First-principles data

* Ga3AlO6 (R3), N substituting for O (site 1 of 2), 16.7% N: PBEsol M$_{tot}$ per cell 1 μ_B, maximum local spin moment 0.573 μ_B
* orthorhombic ordered Cd$_{0.5}$Zn$_{0.5}$O (Pmc2$_1$), (010) face, 6.1 Å slab: PBE mean nearest-neighbour (NN) spacing 1.996 Å, z$_{max}$ − z$_{min}$ of the slab's atomic positions 4.069 Å, minimum distance between any two atoms 1.943 Å
* tetragonal Hf$_2$Rb$_2$O$_5$ (P4/mmm), substitutional sodium on the rubidium site (20-fold site), 1/8 substitution: PBE unit cell dimension a 4.039 Å, lattice constant c 9.169 Å, avg. dopant–NN distance (20 neighbors) 3.192 Å, relative change in volume per atom -0.912 %
* orthorhombic silica (C222$_1$), (110) face, 4.4 Å slab: SCAN electron affinity 2.44 eV [experiment: SiO2 (phase not stated): electron affinity = 0.9 eV]
* monoclinic In$_2$ZnTe$_3$Se (Cm): PET-OMat-S (machine-learned potential) volume 33.7 A^3/atom
* L12 Co$_3$Ti (Pm$\bar{3}$m), (111) face, 8.2 Å slab: PBEsol E$_{vac}$ − E$_F$ 4.92 eV
* NiMo, (101)-oriented film, ~11 Å thick ({111} of the parent cubic lattice), outermost Ni replaced by Co: PBEsol mean nearest-neighbour (NN) spacing 2.543 Å, thickness between the outermost atoms 8.455 Å, distance from a substituent to the closest unsubstituted atom of the slab 2.488 Å
* trigonal Ge$_2$SbAuTe$_5$ (P3m1): PBE volume 28.1 A^3/atom
* triclinic SnTiSe$_4$O$_{12}$ (P$\bar{1}$): PBEsol density ρ 4.307 g/cm^3, mean nearest-neighbour (NN) spacing 1.751 Å, unit cell dimension a 4.806 Å, lattice constant b 6.726 Å, lattice constant c 8.529 Å, average distance between Ti and its 6 nearest neighbours 1.947 Å
* hexagonal ordered Mg$_{0.5}$Zn$_{0.5}$O (P$\bar{6}$m2), (11$\bar{2}$0) face, 3.5 Å slab: PBE theoretical E$_g$^dir 2.731 eV [experiment: Mg0.5Zn0.5O (alloy, P63mc): band gap = 4.5 eV (film)]
* Pt2Mo-type VNi2 (Immm), (110) surface, 10.2 Å film: PBEsol surface formation energy 2.57 J/m2
* tetragonal ordered In$_{0.25}$Ga$_{0.5}$Al$_{0.25}$As (P$\bar{4}$m2), substitutional cadmium on the indium site, 1/4 substitution: r²SCAN (remark: doubtful) M$_{tot}$ per cell 0.307 μ_B, maximum local spin moment 0.033 μ_B
* monoclinic PdIrTi$_2$Si$_4$ (Pm): r²SCAN unit cell dimension a 4.777 Å, lattice constant b 3.897 Å, lattice constant c 6.346 Å
* orthorhombic NiFeB$_2$ (Amm2), (010) face, 7.3 Å slab: PBE magnetization M 0.35 Bohr magnetons per atom
* monoclinic CdZnP$_2$O$_7$ (C2): PBE CBM effective mass 0.41 m_e
* orthorhombic Pd$_3$Pt$_2$NiSi$_3$ (Amm2): PET-OMat-S (machine-learned potential) ΔH$_f$ -0.66 eV per atom